formula; space group; system; functional; remark; cell volume per atom [Å³ per atom]; experimental value
monoclinic AgPAsN; C2, No. 5; ordered, space group C2, 36% unlike pairs; SevenNet-l3i5 (machine-learned potential); -; 19; -
monoclinic Cu₂MgSiS₂TeSe; Cm, No. 8; ordered, space group Cm, 67% unlike pairs; DFT (r2SCAN); -; 21; -
spinel Cr₂CuTe₄; -; FM configuration; DFT (LDA); -; 23; -
trigonal Ga₃Al₃P₂As₄; P3m1, No. 156; -; DFT (PBEsol); -; 22; -
trigonal LaPbNaBr₆; P3, No. 143; -; DFT (PBEsol); -; 28; -
orthorhombic RuTiZrPb₃O₉; Amm2, No. 38; -; DFT (r2SCAN); -; 13; -
orthorhombic Ni₄Ir; Immm, No. 71; -; DFT (PBEsol); -; 11; -
tetragonal FeCs₂BrF₆; I4/mmm, No. 139; antiferromagnetic order between adjacent (110) planes; LDA+U; doubtful: the cells may differ in a second way, such as a distortion that only some of them made, so their differences needn't come from the stated change; 18; -
rhombohedral HgCd₆Te₇; R3m, No. 160; -; DFT (PBEsol); -; 34; -
trigonal CdPb₅Se₃Te₃; P3m1, No. 156; ε_biax = -1.5% in the (112̄0) plane; GFN1-xTB (tight binding); -; 27; -
trigonal Mg₂Cr₄CAs; P3̄m1, No. 164; -; hybrid DFT (HSE06); doubtful; 17; -
tetragonal Pt₈Mg; I4/mmm, No. 139; -; DFT (PBEsol); -; 15; -
C32H30O8S2; P-1; at 2 GPa; r2SCAN+D3(BJ); -; 8; C32H30O8S2 (P-1) at ambient pressure: volume = 9.78 Å³/atom (100 K, diffraction)
orthorhombic NiCoSc₆; Pmmm, No. 47; +1.2% axial strain in the [010] direction; PET-OMat-S (machine-learned potential); -; 20; -
tetragonal copper aluminium diselenide; P4₂/m, No. 84; -; PET-OMat-S (machine-learned potential); -; 28; CuAlSe2 (I-42d): volume = 21.54 Å³/atom (diffraction)
tetragonal PtCo₂Fe₅; I4̄m2, No. 119; -; MACE-MPA-0 (machine-learned potential); doubtful: the cells may differ in a second way, such as a distortion that only some of them made, so their differences needn't come from the stated change; 12; -
orthorhombic BNH₅F; Cmc2₁, No. 36; -; SevenNet-l3i5+D3(BJ) (machine-learned potential); -; 8; -
SrZrIrAl; F-43m; -; rSCAN; -; 19; -
tetragonal ordered Cs₀.₂₅Rb₀.₂₅K₀.₅CaP; I4mm, No. 107; -; hybrid DFT (HSE06); -; 33; -
rhombohedral Sn₂NiPd₃Sb₆; R3̄, No. 148; -; DFT (r2SCAN); -; 23; -
Na3BrI2; Cc; -; DFT (PBEsol); -; 40; -
tetragonal MnPdHf; I4mm, No. 107; -; PET-OMat-S (machine-learned potential); not the ground state; 17; -
tetragonal ordered Cd₀.₅Hg₀.₅Se; I4̄2d, No. 122; -; DFT (PBEsol); -; 29; -
tetragonal tantalum monophosphide; I4₁md, No. 109; +2% axial strain in the [001] direction; PET-OMAD-S+D3(BJ) (machine-learned potential); -; 15; -